According to PET-OMAD-S+D3(BJ) (machine-learned potential), Ga₄In₂NP₄As (P1) ((100)-plane biaxial strain: +1%) (remark: without LO-TO splitting) has a highest phonon wavenumber at q = 0 (without LO–TO splitting) of 535 cm⁻¹.
At the PBEsol level, CsKBr2 (Fm-3m) (remark: without LO-TO splitting) shows a highest phonon wavenumber at q = 0 (without LO–TO splitting) of 80 cm⁻¹.
At the r2SCAN level, IrCsSe₂ (P6₃/mmc) (same cell size and shape as CsIrS₂) (remark: without LO-TO splitting) shows a highest phonon wavenumber at q = 0 (without LO–TO splitting) of 248 cm⁻¹.
According to r2SCAN, Ga₂S₂Te (I4₁md) (remark: without LO-TO splitting) has a highest phonon wavenumber at q = 0 (without LO–TO splitting) of 386 cm⁻¹.
According to PBEsol, Al₅N₂P₂As (R3m) (-3% [11̄00] uniaxial strain) (remark: without LO-TO splitting) has a highest phonon wavenumber at q = 0 (without LO–TO splitting) of 700 cm⁻¹.
According to LC-ωPBE, Pb₂Ag₂S₃ (C2/m) (remark: without LO-TO splitting) has a highest phonon wavenumber at q = 0 (without LO–TO splitting) of 290 cm⁻¹.
At the PBEsol level, SnPb₄Te₅ (I4/mmm) (remark: without LO-TO splitting) shows a highest phonon wavenumber at q = 0 (without LO–TO splitting) of 113 cm⁻¹.
Experimentally, GeO2 (rutile, P42/mnm) has a highest zone-centre phonon of 870 cm⁻¹ (B2g Raman). According to PBEsol, GeO2 (I-4m2) (remark: without LO-TO splitting) has a highest phonon wavenumber at q = 0 (without LO–TO splitting) of 913 cm⁻¹.
According to HSE06, Ca3GeF2 (Cmcm) (on the lattice of Ca3SnF2) (remark: without LO-TO splitting) has a highest phonon wavenumber at q = 0 (without LO–TO splitting) of 393 cm⁻¹.
At the r2SCAN level, GaIn₅As₃Sb₃ (P3m1) (remark: without LO-TO splitting) shows a highest phonon wavenumber at q = 0 (without LO–TO splitting) of 244 cm⁻¹.
At the r2SCAN level, Cu₂ScLaO₄ (P3̄m1) (remark: without LO-TO splitting) shows a highest phonon wavenumber at q = 0 (without LO–TO splitting) of 725 cm⁻¹.
Measurements on CdS (F-43m) find a highest zone-centre phonon of 246 cm⁻¹ (film, 4.1 nm, 100 K, in situ resonant Raman). According to HSE06, hexagonal CdS (-2.25% [11̄00] uniaxial strain) (remark: without LO-TO splitting) has a highest phonon wavenumber at q = 0 (without LO–TO splitting) of 298 cm⁻¹.
According to r2SCAN, CsCu3S2 (P-3m1) (remark: without LO-TO splitting) has a highest phonon wavenumber at q = 0 (without LO–TO splitting) of 435 cm⁻¹.
Measurements on Se (trigonal, P3121) find a highest zone-centre phonon of 29.5 meV (A1 mode, Raman). According to rVV10, Se (C2/m) (remark: without LO-TO splitting) has a highest phonon wavenumber at q = 0 (without LO–TO splitting) of 240 cm⁻¹.
According to MACE-MPA-0 (machine-learned potential), InBa₅ (P4/mmm) (+2.4% biaxial (100) strain at constant perpendicular cell length) (remark: without LO-TO splitting) has a highest phonon wavenumber at q = 0 (without LO–TO splitting) of 79 cm⁻¹.
At the r2SCAN+D3(BJ) level, Na2TlNbO4 (I-42m) (-3% biaxial strain in the (001) plane, other dimensions held) (remark: without LO-TO splitting) shows a highest phonon wavenumber at q = 0 (without LO–TO splitting) of 826 cm⁻¹.